DFT results

At the r²SCAN+D3(BJ)-ATM level, monoclinic aluminum niobate (P2/c) shows a V/N of 10 A^3/atom.
According to GFN1-xTB (tight binding), rhombohedral In7PAs6 (R3m) (+2% [11-20] uniaxial strain) has an E_strain of 1.483 meV per atom and a uniaxial stress (+ tensile, − compressive) of 0.860 GPa.
At the LDA level, 1T-zirconium ditelluride (P-3m1) (+1.5% [1-100] uniaxial strain) shows a lowest ω_opt(Γ) (< 0 if imaginary) of 103.5 cm^-1.
According to MACE-MPA-0 (machine-learned potential), tetragonal molybdenum trioxide (P4/ncc) has a V/N of 15 A^3/atom. Measurements on MoO3 (Pnma) find a volume of 12.69 Å³/atom (diffraction).
According to r²SCAN+D4, orthorhombic Ra3CaO4 (Cmmm) has a conduction-band effective mass of 0.52 m_e.
According to PET-OMat-S (machine-learned potential), orthorhombic W2Mo2Ir3Pt (Cmm2) has a Voigt–Reuss–Hill shear modulus of 159.7 GPa, a VRH Young's modulus of 407.2 GPa, a Poisson's ratio (Hill) of 0.275, a polycrystalline longitudinal sound velocity of 5.308 km s⁻¹, a polycrystalline transverse sound velocity of 2.958 km s⁻¹ and a ΘD (elastic) of 396.4 K.
At the PET-OMat-S+D3(BJ) (machine-learned potential) level, CsKLa2O4 (P-6m2) shows a V/N of 20 A^3/atom.
According to PBEsol+DMFT, orthorhombic Ti4CN3 (Pmmm) (using the Zr4CN3 cell parameters) has a largest persistent d-electron local moment in the paramagnet of 0.181 Bohr magnetons, a largest instantaneous d-shell moment m_inst of 1.456 Bohr magnetons and an effective mass enhancement of 1.254.
According to TM, C15 TiCr2 (shear strain of +2.25% between the [001] and [110] directions) has a D(E) averaged from about 0.2 eV below to about 0.2 eV above EF of 0.526 states/eV per atom, an E_strain of 1.751 meV per atom and a shearing stress of 1.917 GPa.
At the r²SCAN+rVV10 level, trigonal Mg2PbHgTe4 (P3m1) shows a conduction-band effective mass of 0.17 m_e.
According to PBEsol+SOC, tetragonal SmOsGe3 (I4mm) has a D(E) averaged from about 0.2 eV below to about 0.2 eV above EF of 1.939 states/eV per atom, a largest single-site spin moment (m_max) of 5.318 Bohr magnetons and a largest single-atom μ_orb (magnitude) of 2.039 Bohr magnetons.
At the HSE06 level, rhombohedral GaAlB3N5 (R3m) (at 20 GPa) shows a V/N of 7 A^3/atom.
According to PBEsol, rhombohedral TiSn3S8 (R-3m) has a bulk modulus of 41 GPa.
At the r2SCAN level, α-Bi2O3 (P21/c) shows a shortest center-to-vertex distance in the O coordination polyhedron of 2.125 Å and a distance from oxygen to the furthest atom in its first coordination sphere of 2.638 Å.
At the LDA level, trigonal BeZn5Se6 (P3m1) (remark: doubtful: it includes the strain energy of another functional's geometry) shows an E_form of -0.7 eV per atom.
According to TASK, trigonal silica (P-3m1) has a computed energy gap of 9.0 eV. As measured, SiO2 (amorphous, fused silica) has a band gap of 8.9 eV.
At the PBEsol level, tetragonal PbTe3 (P4/mmm) (remark: doubtful) shows a D(E) averaged from about 0.2 eV below to about 0.2 eV above EF of 0.451 states/eV per atom and an average Fermi velocity of 10.12 10⁵ m/s.
According to PBEsol+D3, rhombohedral ZnIn2SnO6 (R3) (+2.4% [0001] uniaxial strain) has a V/N of 12 A^3/atom.
At the PBEsol level, trigonal CTi2 (P-3m1) shows a volumetric mass density of 4.607 g/cm3, an average nearest-neighbor distance of 2.097 Å, a lattice parameter along the a axis of 3.032 Å, a length of lattice vector c of 4.877 Å and an average distance d_avg from Ti to the 3 nearest atoms of 2.097 Å.
According to HSE06, rhombohedral MgCd3Se4 (R3m) (using the MgCd3S4 cell parameters) has a computed energy gap of 2.1 eV.
At the r2SCAN level, AuAsTe4 (C2/m) (+0.75% uniaxial strain along [100]) shows a lowest ω_opt(Γ) (< 0 if imaginary) of 14.15 cm^-1.
According to DD-r²SCANH, MgGa4O7 (C2/c) (at 3 GPa) has a computed energy gap of 6.3 eV.
At the optB86b-vdW level, monoclinic BaCuAgO2 (C2/c) (remark: doubtful: it includes the strain energy of another functional's geometry) shows an E_form of -1.4 eV per atom.
At the PET-OMAD-S (machine-learned potential) level, monoclinic MgZnCd5Te7 (Cm) (at 3 GPa) shows a V/N of 31 A^3/atom.
According to PET-OMAD-S (machine-learned potential), hexagonal HfAgGa (P-6m2) has a V/N of 17 A^3/atom.
According to r2SCAN, CdBe5S5Se (P3m1) has a computed lowest direct bandgap of 2.301 eV.
At the PBEsol level, orthorhombic Zr2Ru3PtSi3 (Amm2) shows a D(E) averaged from about 0.2 eV below to about 0.2 eV above EF of 0.608 states/eV per atom, a Voigt–Reuss–Hill shear modulus of 89.01 GPa, a VRH Young's modulus of 235.6 GPa, a Poisson's ratio (Hill) of 0.323, a polycrystalline longitudinal sound velocity of 5.999 km s⁻¹ and a polycrystalline transverse sound velocity of 3.065 km s⁻¹.
At the r2SCAN level, CuAl2-type iron digermanide (at 3 GPa) shows a ΔV/V of -3.015 %.
According to rVV10, orthorhombic AtBr3 (Cmc21) has a V/N of 35 A^3/atom.
According to optPBE-vdW, trigonal MgZn5S4Se2 (P3m1) (-2% (0001) biaxial strain) has an E_strain of 7.381 meV per atom and an average in-plane stress (tensile positive) of -2.608 GPa.
According to r2SCAN, BeAgVO4 (I-4) has a lattice parameter along the a axis of 4.878 Å, a length of lattice vector c of 7.584 Å, a volumetric mass density of 4.267 g/cm3 and an average nearest-neighbor distance of 1.743 Å.
At the HSE06 level, trigonal cesium zirconium chloride (P-3m1) shows an E_form of -2.2 eV per atom. As measured, Cs2ZrCl6 (Fm-3m) has a formation enthalpy of -1992 kJ/mol (298 K).